DFT results

| compound | space group | case | functional | remark | result | observed |
|---|---|---|---|---|---|---|
| Mg4IrRhSn2 | P-6m2 | Co substituting for Rh, 1 in 4 | r²SCAN | - | mean density of states in a window of roughly ±0.4 eV centred on E_F 0.403 states/eV per atom | - |
| La3PSe2 | Immm, No. 71 | (001) surface, slab thickness = 6.4 Å | GGA-PBEsol | doubtful | work function Φ 2.69 eV | - |
| BMn2 | I4/mcm, No. 140 | - | GGA-PBEsol | - | volume 8.5 Å³ per atom | volume = 9.29 Å³/atom (diffraction) |
| Cu3Rh | I4/mmm, No. 139 | Ag_{Cu} defect (site 1 of 2), 1 of 24 replaced | r²SCAN | - | substitutional energy 0.58 eV | - |
| Ti3NiAg2Al15 | Cm | - | HSE | - | mean density of states in a window of roughly ±0.4 eV centred on E_F 0.353 states/eV per atom; mixing energy relative to TiNiAl5 and TiAgAl5 in the R3m structure 12.76 meV per atom | - |
| Co2CuNi | R3m, No. 160 | (11-20) surface, slab thickness = 4.9 Å | GGA-PBEsol | - | average nearest-neighbour interatomic distance 2.363 angstrom; z_max − z_min of the slab's atomic positions 3.659 angstrom; minimum distance between any two atoms 2.318 angstrom | - |
| Ga3InSe3Te | P3m1, No. 156 | Sb_{Se} defect (site 2 of 3), 1 of 12 replaced | rVV10 | doubtful: the moment doesn't fit the electron count, so bands are partly filled on this k-mesh | cell spin magnetic moment 0.551 Bohr magnetons; maximum local spin moment 0.040 Bohr magnetons | - |
| LaNi2Zn5 | Immm, No. 71 | - | PET-OMat-S (machine-learned potential) | - | lowest ω_opt(Γ) (< 0 if imaginary) 61.27 cm⁻¹ | - |